First-principles data

Formula & Symmetry & Case & Method & Remark & Result & experiment \\
\hline
HfZrO$_{4}$ & No. 119 & neutral zirconium vacancy, 30-atom cell & HSE06 & - & calculated widest band gap in the vicinity of the Fermi level 3.052 eV; calculated HOMO-LUMO energy gap ΔE$_{HL}$ 2.206 eV; net spin magnetic moment per cell 4 μ_B; highest spin moment of any atom 0.654 μ_B & - \\
ZnSnSi2O7 & C2 & - & r2SCAN+rVV10 & - & calculated widest band gap in the vicinity of the Fermi level 3.725 eV; calculated HOMO-LUMO energy gap ΔE$_{HL}$ 3.725 eV & - \\
pyrite-type GeO$_{2}$ & - & neutral oxygen vacancy, 24-atom cell & PBE & - & calculated widest band gap in the vicinity of the Fermi level 1.034 eV; calculated HOMO-LUMO energy gap ΔE$_{HL}$ 1.034 eV & undoped GeO2 (rutile, P42/mnm): band gap = 4.6 eV \\
ZrSSe & No. 156 & neutral sulfur vacancy, 27-atom cell & rev-vdW-DF2 & - & calculated widest band gap in the vicinity of the Fermi level 0.784 eV; calculated HOMO-LUMO energy gap ΔE$_{HL}$ 0.000 eV & undoped ZrSSe (alloy, P-3m1): band gap = 1.32 eV (optical absorption) \\
Os$_{3}$Sn$_{15}$O$_{14}$ & No. 8 & - & PBE & - & calculated widest band gap in the vicinity of the Fermi level 1.619 eV; calculated HOMO-LUMO energy gap ΔE$_{HL}$ 1.619 eV & - \\
SnGeSe$_{4}$ & - & two-dimensional crystal & HSEsol & - & calculated widest band gap in the vicinity of the Fermi level 0.849 eV; calculated HOMO-LUMO energy gap ΔE$_{HL}$ 0.849 eV & - \\
SnGe$_{2}$N$_{4}$ & No. 74 & carbon substituting for nitrogen (next to 3 Ge and 1 Sn), 1 in 16 & PBEsol & - & calculated widest band gap in the vicinity of the Fermi level 0.294 eV; calculated HOMO-LUMO energy gap ΔE$_{HL}$ 0.000 eV & - \\
WMoTe$_{4}$ & No. 187 & - & rev-vdW-DF2 & - & calculated widest band gap in the vicinity of the Fermi level 0.751 eV; calculated HOMO-LUMO energy gap ΔE$_{HL}$ 0.751 eV & - \\
beta-PbO & - & neutral oxygen vacancy, 32-atom cell & rVV10 & - & calculated widest band gap in the vicinity of the Fermi level 0.977 eV; calculated HOMO-LUMO energy gap ΔE$_{HL}$ 0.593 eV & undoped PbO (orthorhombic, Pbcm): band gap = 2.7 eV (indirect) \\
LiCl & R-3m & S substituting for Cl, under +1% of biaxial strain in the (111) plane, 6.25% S & HSE06@PBE & - & calculated widest band gap in the vicinity of the Fermi level 5.058 eV; calculated HOMO-LUMO energy gap ΔE$_{HL}$ 1.724 eV; net spin magnetic moment per cell 1 μ_B; highest spin moment of any atom 0.406 μ_B & undoped LiCl (NaCl structure, Fm-3m): band gap = 9.4 eV \\
InSc$_{3}$N$_{4}$ & No. 25 & mercury substituting for scandium (site 3 of 3), under +2% of biaxial strain in the (001) plane ({10-10} on the underlying hexagonal axes), 1 in 12 & PBE & doubtful: the moment doesn't fit the electron count, so bands are partly filled on this k-mesh & calculated widest band gap in the vicinity of the Fermi level 1.020 eV; calculated HOMO-LUMO energy gap ΔE$_{HL}$ 0.000 eV & - \\
InGaSe2 & - & Pb substituting for In in a sheet, 1 in 9 & HSE06 & - & calculated widest band gap in the vicinity of the Fermi level 1.122 eV; calculated HOMO-LUMO energy gap ΔE$_{HL}$ 0.380 eV; highest spin moment of any atom 0.199 μ_B & - \\
MgZnO$_{2}$ & No. 156 & - & RPBE & - & calculated widest band gap in the vicinity of the Fermi level 1.863 eV; calculated HOMO-LUMO energy gap ΔE$_{HL}$ 1.863 eV & Mg0.5Zn0.5O (alloy): band gap = 4.5 eV (film) \\
CuAu-ordered AlGaAs$_{2}$ & No. 115 & neutral aluminum on the gallium site, 32-atom cell & HSE06@PBE & - & calculated widest band gap in the vicinity of the Fermi level 1.644 eV; calculated HOMO-LUMO energy gap ΔE$_{HL}$ 1.644 eV & - \\
Na$_{6}$LiAgS$_{4}$ & No. 2 & neutral sulfur vacancy (next to 1 Li), 24-atom cell & HSE06@PBE & - & calculated widest band gap in the vicinity of the Fermi level 1.882 eV; calculated HOMO-LUMO energy gap ΔE$_{HL}$ 0.963 eV & - \\
Ge$_{2}$STe & No. 6 & under +0.8% of biaxial strain in the (001) plane (on the ordered crystal's own axes) & r2SCAN & - & calculated widest band gap in the vicinity of the Fermi level 0.290 eV; calculated HOMO-LUMO energy gap ΔE$_{HL}$ 0.290 eV & - \\
CdInGaO$_{4}$ & No. 74 & neutral cadmium on the indium site, 28-atom cell & PBEsol & doubtful: a missing or small moment may come from starting with too little spin, or none & calculated widest band gap in the vicinity of the Fermi level 0.744 eV & - \\
Y$_{3}$ScO$_{6}$ & No. 146 & - & PBE & - & calculated widest band gap in the vicinity of the Fermi level 4.581 eV; calculated HOMO-LUMO energy gap ΔE$_{HL}$ 4.581 eV & - \\
MgSO4 & Cmcm & neutral S vacancy, 36-atom cell & HSE06@PBE & - & calculated widest band gap in the vicinity of the Fermi level 6.151 eV; calculated HOMO-LUMO energy gap ΔE$_{HL}$ 6.151 eV & - \\
Ga$_{4}$SeS$_{3}$ & No. 156 & under -2.4% of biaxial strain in the (0001) plane & HSE06@PBE & - & calculated widest band gap in the vicinity of the Fermi level 2.336 eV; calculated HOMO-LUMO energy gap ΔE$_{HL}$ 2.336 eV & - \\
Ge$_{2}$Si & No. 74 & aluminum substituting for germanium (next to 4 Ge), 1 in 20 & PW91 & - & calculated widest band gap in the vicinity of the Fermi level 0.401 eV; calculated HOMO-LUMO energy gap ΔE$_{HL}$ 0.000 eV & - \\
Mo2Se3Te & P3m1 & Cl substituting for Se (site 1 of 6), 16.7% Cl & PBE+D3(BJ) & - & calculated widest band gap in the vicinity of the Fermi level 0.315 eV; calculated HOMO-LUMO energy gap ΔE$_{HL}$ 0.000 eV & Mo2Se3Te (alloy, P63/mmc): optical gap = 1.42 eV (1 layer, photoluminescence peak) \\
HfSiC$_{2}$ & No. 156 & phosphorus substituting for carbon (site 6 of 6), 16.7% P & RPBE & - & calculated widest band gap in the vicinity of the Fermi level 0.476 eV; calculated HOMO-LUMO energy gap ΔE$_{HL}$ 0.000 eV & - \\
Zr$_{2}$MoWO$_{10}$ & No. 8 & - & r2SCAN & - & calculated widest band gap in the vicinity of the Fermi level 1.027 eV; calculated HOMO-LUMO energy gap ΔE$_{HL}$ 1.027 eV & - \\
YInN$_{2}$ & No. 166 & oxygen substituting for nitrogen, 1 in 14 & PBEsol & - & calculated widest band gap in the vicinity of the Fermi level 1.577 eV; calculated HOMO-LUMO energy gap ΔE$_{HL}$ 0.000 eV & - \\
Cu2InAlO4 & Pnnm & neutral In vacancy, 32-atom cell & WC & - & calculated widest band gap in the vicinity of the Fermi level 0.676 eV; calculated HOMO-LUMO energy gap ΔE$_{HL}$ 0.000 eV & - \\
Li$_{6}$MgCl$_{8}$ & No. 139 & - & revPBE & - & calculated widest band gap in the vicinity of the Fermi level 6.141 eV; calculated HOMO-LUMO energy gap ΔE$_{HL}$ 6.141 eV & - \\
rutile SnO$_{2}$ & - & germanium substituting for tin, 1 in 8 & PBE0@PBE & - & calculated widest band gap in the vicinity of the Fermi level 3.498 eV; calculated HOMO-LUMO energy gap ΔE$_{HL}$ 3.498 eV & SnO2 (P42/mnm): band gap = 3.5 eV (n-type electrode) \\
Mg2GaAl3O8 & C2/m & neutral O vacancy (next to 2 Al, 1 Ga and 1 Mg), 28-atom cell & PBE0@PBE & - & calculated widest band gap in the vicinity of the Fermi level 4.242 eV; calculated HOMO-LUMO energy gap ΔE$_{HL}$ 4.242 eV & - \\
GeS & - & two-dimensional crystal & HSE03 & - & calculated widest band gap in the vicinity of the Fermi level 1.675 eV; calculated HOMO-LUMO energy gap ΔE$_{HL}$ 1.675 eV & - \\
In$_{2}$SeS & No. 160 & iodine substituting for selenium, 1 in 7 & r2SCAN+rVV10 & - & calculated widest band gap in the vicinity of the Fermi level 0.809 eV; calculated HOMO-LUMO energy gap ΔE$_{HL}$ 0.000 eV & - \\
MoSeTe & No. 164 & neutral tellurium vacancy, 24-atom cell & HSE06 & - & calculated widest band gap in the vicinity of the Fermi level 0.410 eV; calculated HOMO-LUMO energy gap ΔE$_{HL}$ 0.410 eV; net spin magnetic moment per cell 0.014 μ_B; highest spin moment of any atom 0.036 μ_B & - \\